Calculated properties

At the r2SCAN level, Cu2HgSiSe3S [Cm] shows a bulk modulus of 69 GPa.
At the r2SCAN+rVV10 level, monoclinic hafnium oxide shows a shear elastic modulus of 105 GPa and a modulus of elasticity of 266 GPa. In the lab, it shows a shear modulus of 109.2 GPa (powder, sonic resonance at room temperature) and a Young's modulus of 240 GPa (monoclinic, 298 K).
At the DD-r2SCANH with spin-orbit coupling level, molybdenum sulfide selenide [P-3m1, #164] shows an offset of the lowest direct gap above the band gap computed with DD-r²SCANH of 0.65 eV.
According to HSE06, SrCa3La2Sb2O12 [P1] has a theoretical band-gap energy of 5.77 eV.
According to r2SCAN, Mg₆S₅Se [C2/m, #12] has a theoretical band-gap energy of 3.23 eV.
At the r2SCAN+rVV10 level, magnesium orthogermanate(100) [Fd-3m, #227] (atoms: as cut) shows an ionization energy (IE) calculated with a semilocal XC functional of 7.52 eV and a CBM depth below vacuum (semi-local functional) of 3.39 eV.
According to r2SCAN, C at an interstitial site (Cᵢ) in ordered Cd₀.₈Zn₀.₂O [R3m, #160] has a C–host binding energy for a single guest atom of -1.53 eV, a V(host + one C atom) − V(host) of 10.4 Å³ and a ΔM_tot of the cell on adding one C atom of 0.00 μB.
According to r2SCAN+rVV10, Co₄Pt(010) [P2₁/m, #11] has a work function of 5.04 eV.
According to r2SCAN+rVV10, In₃Sn₃Tb₂ [Pmmm, #47] has a formation energy from the elements of -0.54 eV per atom.
According to r2SCAN, Fe4Ni [Fmmm] has a mean E_vac for a set of vacancies of 1.71 eV.
At the r2SCAN+rVV10 level, As₂GaK₂Na [Ibam, #72] shows a shear elastic modulus of 16 GPa and a modulus of elasticity of 39 GPa.
At the r2SCAN level, Be₁₅MoO₁₆ [I-43m, #217] (non-spin-polarized) shows a cell volume per atom of 7.3 Å³ per atom.
At the r2SCAN+rVV10 level, AlAs₃Ca₃ [Pnma, #62] shows a cell volume per atom of 24.3 Å³ per atom.
At the r2SCAN+U, at the ground state's structure level, AlGeO₅Y [Pbam, #55] shows an estimated EC − E_5d(Ce³⁺) of 0.33 eV.
At the r2SCAN level, Si₂WZr₂ [P4/mbm, #127] shows a total magnetic moment per atom of 0.00 Bohr magnetons per atom.
At the r2SCAN level, Al₄FeLa [Pmma, #51] shows a shear elastic modulus of 58 GPa and a modulus of elasticity of 141 GPa.
At the HSE06 with spin-orbit coupling level, Cd2ZnSe3 [Imm2] shows a coefficient of the k-linear term in the conduction-band-edge spin splitting calculated with HSE06 of 0.01 eV Å, a Rashba contribution to the spin texture at the conduction band edge (HSE06) of 0.00 %, a valley splitting Δv of the valence band edge at the HSE06 level of 0.000 meV and a HSE06 lowest direct band gap minus fundamental band gap, both including spin–orbit coupling of 0.00 eV.
At the r2SCAN level, magnesium antimonate [P4₂/mnm, #136] shows a formation energy from the elements of -1.95 eV per atom. Experiment gives it a formation enthalpy of -1743 kJ/mol (bystromite (tetragonal), powder, 298.15 K, high-temperature oxide melt solution calorimetry).
At the r2SCAN level, YMg5Pd6 [Cmmm] shows a ρ of 7.00 g cm⁻³, a ΔE vs. competing phases of 24 meV/atom, a crystal binding energy relative to isolated atoms of 3.83 eV per atom and an electronic DOS g(EF) of 0.41 per eV per atom.
According to r2SCAN, BaCuFSe(101) [P4/nmm, #129] has a surface formation energy of 0.47 J/m^2.
At the vdW-DF-cx level, 1T-titanium ditelluride [P-3m1, #164] shows a formation energy from the elements of -0.72 eV per atom. Experimentally, it has a formation enthalpy of -50.9 kcal/mol.
According to r2SCAN, AgAsPtS₂(010) [Cmc2₁, #36] (remark: on (010), C next to Ag, H to S) has a dissociation barrier of adsorbed CH₄ (r2SCAN) of 1.86 eV, a r²SCAN barrier height Eb for dissociative chemisorption of gaseous CH₄ of 1.711 eV, a r2SCAN final-state (FS) energy of CH₄ split into neighbouring adsorbates of 1.43 eV and a r2SCAN transition-state energy for CH₄ dissociation of 1.71 eV.
At the a hydrogen-like model (on r2SCAN's band mass) level, Ga at an interstitial site (Gaᵢ) in minium (red lead) (remark: a hydrogen-like estimate) shows a depth of the donor charge transition level from the CBM of 0.02 eV.
At the r2SCAN level, 4H-barium ruthenate shows a largest local moment of 0.94 μB, a μ0M of 0.00 T, a Fermi-level spin polarization magnitude of 0.00 % and an energy of the lowest non-ferromagnetic order relative to the ferromagnetic state of -9 meV per magnetic atom. Experimentally, BaRuO3 (3C cubic perovskite, Pm-3m) has a saturation moment per atom of 0.16 μB.
According to r2SCAN, interstitial H in Ba2Ru7O18 [P-1] has a H–host binding energy for a single guest atom of 0.86 eV, a V(host + one H atom) − V(host) of 2.6 Å³ and a ΔM_tot of the cell on adding one H atom of 0.99 μB.
At the r2SCAN level, BaAs3 [C2/m] shows a cell volume per atom of 28.1 Å³ per atom.
According to r2SCAN, OSc₃Zr(111) [P4/mmm, #123] has a surface formation energy of 1.26 J/m^2.
According to r2SCAN, AgBaScTe₃(130) [Cmcm, #63] has a surface formation energy of 0.35 J/m^2.
According to r2SCAN+rVV10, against HSE06's band edges, Hg-site Ag (Ag_Hg) in cinnabar-type mercury selenide has an acceptor ionization energy of 0.19 eV and a min(ET − EV, EC − ET) for the deepest defect level of 0.19 eV.
According to r2SCAN, HfTi3N [C2/m] has a shear elastic modulus of 90 GPa and a modulus of elasticity of 226 GPa.
At the r2SCAN+rVV10 level, NZr₂(111) [P4₂/mnm, #136] shows a surface formation energy of 2.29 J/m^2.
At the revTPSS level, CrCu₆₃ [Fm-3m, #225] shows a ρ of 9.31 g cm⁻³ and an electronic DOS g(EF) of 0.27 per eV per atom.